Within r²SCAN+rVV10, InGaAl2P4 (space group I-4) is found to have a calculated largest energy gap near the Fermi level of 1.921 eV and a calculated ε(lowest unoccupied) − ε(highest occupied) of 1.921 eV.
Within r²SCAN, a neutral Se-on-S antisite (site 3 of 3) in Mg2Pb2S3Se (space group Pm) (32-atom cell) is found to have a calculated largest energy gap near the Fermi level of 1.048 eV and a calculated ε(lowest unoccupied) − ε(highest occupied) of 1.048 eV.
A neutral vacant H site (VH) in rhombohedral K2H6SnO6 (space group R-3) (periodic cell with 60 atoms) was studied in M06-SX, where its calculated largest energy gap near the Fermi level equals 4.084 eV, its calculated ε(lowest unoccupied) − ε(highest occupied) equals 4.084 eV, its total spin moment per cell equals 1 μB and its largest atomic spin magnetic moment equals 0.767 μB.
Within r²SCAN, Ba-site Na (NaBa) in monoclinic CoBaSO (space group P21/m) (1 out of 8) (remark: doubtful) is found to have a calculated largest energy gap near the Fermi level of 0.542 eV. Experimentally, undoped CoBaSO (Cmcm) has a band gap of 1.3 eV (single crystal, 295 K, optical conductivity from reflectance).
orthorhombic AlYO3 (space group Pnma) was studied in HISS, where its calculated largest energy gap near the Fermi level equals 8.386 eV and its calculated ε(lowest unoccupied) − ε(highest occupied) equals 8.386 eV.
Cd-site In (InCd) in tetragonal ZnCdMg2Te4 (space group I-42m) (1 out of 4) was studied in HSE (remark: doubtful: the k-mesh, or the interpolation on it, may be too coarse), where its calculated largest energy gap near the Fermi level equals 1.441 eV.
A neutral vacant S site (VS) (next to 3 Al and 1 Ga) in a sheet of AlGaS3 (periodic cell with 20 atoms) was studied in HSE, where its calculated largest energy gap near the Fermi level equals 3.009 eV and its calculated ε(lowest unoccupied) − ε(highest occupied) equals 3.009 eV.
A neutral O interstitial in Zn3S2Se (space group I-4m2) (30-atom cell) was studied in r²SCAN, where its calculated largest energy gap near the Fermi level equals 2.327 eV and its calculated ε(lowest unoccupied) − ε(highest occupied) equals 2.327 eV.